First-principles data

DFT (PBE) gives ordered Sc0.75Ga0.25N (space group Pmmm) a calculated minimum vertical band gap of 0.518 eV.
WC gives pyrite-type HInO2 an average volume per atom of 9.5 Å³/atom. In experiments on HInO2 (Pmn21), the volume is 9.80 Å³/atom (diffraction).
DFT (PBEsol) gives K4CuAlF8 (potassium copper aluminum fluoride) (space group C2/m) (biaxially strained by -3% in the (001) plane) an avg. in-plane stress (+ = tension) of -3.156 GPa.
DFT (PBEsol) gives CuAgBr2 (copper silver bromide) (space group R3m) (uniaxial ε_[0001] = -3%, ε⊥ = 0) a calculated E_gap of 0.37 eV.
DFT (PBE) predicts that wurtzite zinc telluride (space group P63mc) (remark: doubtful) has a one-third of the trace of the high-frequency dielectric tensor of 8.784 and a zero-frequency electronic refractive index (directional average) of 2.964. In experiments on ZnTe (F-43m), the electronic permittivity is 7.28 (300 K). In experiments on ZnTe (cubic, point group -43m, F-43m), the refractive index is 2.93 (single crystal, at 690 nm).
DFT (PBEsol) gives ordered In0.5Ga0.5As (space group P3m1) (-1.5% (0001) biaxial strain, out-of-plane dimension fixed) a softest optical mode frequency at q = 0 (negative if unstable) of 41.51 cm^-1.
Stillinger-Weber (force field) predicts that ordered Hg0.5Zn0.5Se (space group P3m1) (+1.5% shear, axes [11-20] and [1-100]) (remark: without LO-TO splitting) has a highest-frequency Γ mode without LO–TO splitting of 317 cm^-1.
DFT (PBE) predicts that In2GaN3 (space group P3m1) (remark: doubtful) has an elastic stiffness coefficient c44 of 51.13 GPa, a polycrystalline Poisson's ratio ν (Hill average) of 0.307, an empirically estimated Vickers hardness of 8.815 GPa, a polycrystalline longitudinal sound velocity of 5.701 km/s, an isotropic aggregate VS of 3.010 km/s and a ΘD (elastic) of 409.3 K.
PBE+D3(BJ) gives ReSSe (space group P3m1) a bulk modulus K of 49 GPa.
DFT (PBEsol) gives MgHf2O5 (magnesium hafnium oxide) (space group Cmcm) (biaxially strained by +1% in the (010) plane) (remark: doubtful) a conduction-band effective mass of 1.52 m₀.
PBE+D3(BJ) gives SnO2 (tin(IV) oxide) (space group P63mc) (biaxially strained by +3% in the (0001) plane) a strain energy Es of 23.30 meV per atom and an avg. in-plane stress (+ = tension) of 9.114 GPa.
DFT (PBE) gives Sr2ZrFeO6 (strontium zirconium iron oxide) (space group Fm-3m) (uniaxial ε_[110] = +1.6%, ε⊥ = 0) a DOS near EF (about ±0.2 eV) of 0.372 states/eV per atom, a spin polarization around the Fermi energy of -99.91 %, a largest local spin magnetic moment μ_spin of 1.611 μ_B, a strain energy Es of 2.686 meV per atom and a uniaxial stress (tension positive) of 4.275 GPa.
DFT (PBE) predicts that BiNbTe5 (space group Pm) has an average volume per atom of 53.6 Å³/atom.
r2SCAN meta-GGA predicts that a sheet of Pb2SSe (+1% uniaxial strain in its plane, at right angles to a shortest lattice vector) has a strain energy Es of 0.321 meV per atom and a uniaxial stress (tension positive) of 0.211 N/m.
WC predicts that GaBP2 (space group P3m1) has a calculated E_gap of 0.24 eV.
RPBE predicts that BaSrHfSnO6 (space group F-43m) has a calculated E_gap of 4.23 eV.
PET-MAD-S 1.6 (machine-learned potential) predicts that Ba2Ti2Fe2As4O (space group I4/mmm) (+4.5% shear, axes [001] and [110]) has a strain energy Es of 4.536 meV per atom and a τ of 1.642 GPa.
r²SCAN+D3(BJ) gives Mg3H4O5 (space group P-3m1) (-1% [1-100] uniaxial strain) an average lateral strain of 0.201 %.
DFT (PBE) gives intermetallic NiPd (space group P-6m2) a magnetization M of 0.53 μB/atom.
LAK predicts that Ni3Al (trinickel aluminide) (space group Fm-3m) (in the unit cell of Ni3Sn) has a mean Fermi velocity ⟨vF⟩ of 2.224 10⁵ m/s and a largest local spin magnetic moment μ_spin of 0.698 μ_B. Measurements on unstrained Ni3Al (cubic Cu3Au type (L1_2), Pm-3m) find an ordered moment of 0.075 μB (for Ni, magnetisation).
PW91 predicts that C15b MgCu4Sn (+1.5% [110] uniaxial strain) has a calculated E_gap of 0.00 eV.
rSCAN gives PbSnP2 (lead tin phosphide) (space group P-6m2) (remark: doubtful) a DOS near EF (about ±0.2 eV) of 0.184 states/eV per atom.
r2SCAN meta-GGA predicts that In2BSb3 (space group Imm2) (+1.2% [001] uniaxial strain) has a DOS near EF (about ±0.2 eV) of 0.045 states/eV per atom, a strain energy Es of 0.822 meV per atom and a uniaxial stress (tension positive) of 0.804 GPa.
DFT (PBE) predicts that Sr2HfPbO6 (strontium hafnium lead oxide) (space group C2/m) (in the unit cell of Sr2HfRuO6) has a mean nearest-neighbor separation of 2.109 Å and an average distance from the Pb site to its 6 nearest neighbors of 2.117 Å.